## HfMoN₂ (P3m1), neutral Hf vacancy, cell size N_atoms = 36
DFT (r2SCAN) results
electronic density of states near the Fermi level (within about 0.4 eV): 0.470 states/eV per atom

## ZnGePAs (R3m), neutral interstitial F, cell size N_atoms = 28
revPBE+D3(BJ) results
electronic density of states near the Fermi level (within about 0.4 eV): 0.133 states/eV per atom

## Ti₃W₂Al₁₁ (P4mm)
WC results
electronic density of states near the Fermi level (within about 0.4 eV): 0.414 states/eV per atom

## TlGaSeTe (100) surface (P4/mbm), 4.2-Å-thick slab
DFT (PBE) results
ionization energy: 5.36 eV

## Ti₂HfSnS₈ (C222)
PBE0 results
computed band gap: 1.81 eV

## Si₉Ge₃N₁₆ (P1), neutral N vacancy (site 5 of 16), 28-atom simulation cell, with respect to the elemental phases
PET-OMat-S+D3(BJ) (machine-learned potential) results
energy of formation: 4.25 eV

## GaAlN₂ (P3m1), neutral interstitial O, cell size N_atoms = 48
DFT (PBEsol) results
computed largest energy gap near the Fermi level: 2.598 eV
computed HOMO-LUMO gap: 2.598 eV

## VTaNbC₃ (P3m1), neutral interstitial C, cell size N_atoms = 24
DFT (LDA) results
electronic density of states near the Fermi level (within about 0.4 eV): 0.358 states/eV per atom

## Sb₆Se₂Te₇ (C2/m), 2D form, 1 layer thick
hybrid DFT (HSE06) results
electron affinity: 4.31 eV

## TiSnS₃Se (P3m1), neutral Sn-on-Se antisite defect, cell size N_atoms = 24
PBE+D3(BJ) results
remark: doubtful
net spin magnetic moment per cell: 0.273 Bohr magnetons
maximum spin magnetic moment on a single atom: 0.056 Bohr magnetons

## CsCdBr₃ (101̄0) surface (P6₃/mmc), 19.8-Å-thick slab
DFT (PBEsol) results
computed minimum direct energy gap: 2.937 eV
experimental value: bulk CsCdBr3 (P63/mmc): optical gap = 4.1 eV (experimental value quoted from earlier work)

## cotunnite-type CaH₂ (Pnma), neutral interstitial H, cell size N_atoms = 24
HSE06@PBE results
computed largest energy gap near the Fermi level: 2.196 eV
computed HOMO-LUMO gap: 0.967 eV
net spin magnetic moment per cell: 1 Bohr magnetons
maximum spin magnetic moment on a single atom: 0.055 Bohr magnetons

## V₂WTi (110) surface (Fm3̄m), 6.5-Å-thick slab
WC results
remark: doubtful: it includes the strain energy of another functional's geometry
E_surf: 2.61 J/m2

## Y₂CeH₉ (P3̄m1), neutral Y vacancy, cell size N_atoms = 36
DFT (PBEsol) results
remark: doubtful
electronic density of states near the Fermi level (within about 0.4 eV): 0.216 states/eV per atom
spin polarization ratio near the Fermi energy: 33.58 %
net spin magnetic moment per cell: 0.564 Bohr magnetons

## rocksalt ZrN (Fm3̄m)
r²SCAN+D3(BJ)-ATM results
K0: 269 GPa
experimental value: bulk modulus = 248 GPa

## TlInP2S7 (C2)
DFT (PBEsol) results
computed largest energy gap near the Fermi level: 1.658 eV
computed HOMO-LUMO gap: 1.658 eV

## VReSi₄ (100) surface (C2/m), 3.9-Å-thick slab
DFT (LDA) results
remark: doubtful: it includes the strain energy of another functional's geometry
E_surf: 2.60 J/m2

## AlIn (R-3m), Ga substituting for In, 1 in 16
DFT (PBE) results
unit cell dimension a: 3.164 Å
mean dopant–neighbour distance over the 12 closest atoms: 3.064 Å

## CdSe, (110) surface slab, slab thickness of about 9 Å
DFT (PBEsol) results
ionization energy: 5.72 eV

## K₂Au₂GeSe₄ (Fddd)
DFT (r2SCAN) results
remark: doubtful: it includes the strain energy of another functional's geometry
formation energy: -0.73 eV per atom

## r-BN (R3m), sheet, 4 layers
DFT (LDA) results
energy of cleavage: 0.16 J/m2

## In₃GaSe₃S (P3m1), Hg dopant on a Ga site, on 1 of 4 sublattice sites
PBE+D3 results
remark: doubtful: it includes the strain energy of another functional's geometry
substitutional energy: 1.08 eV

## Sn₃Si₃C₂Ge₄ (Pmm2), As dopant on a Ge site (site 4 of 4), dopant: As, 12.5%
DFT (r2SCAN) results
electronic density of states near the Fermi level (within about 0.4 eV): 0.151 states/eV per atom

## TiPdGe (P31m), neutral Ge vacancy (next to 6 Pd and 3 Ti), cell size N_atoms = 27
DFT (r2SCAN) results
electronic density of states near the Fermi level (within about 0.4 eV): 0.614 states/eV per atom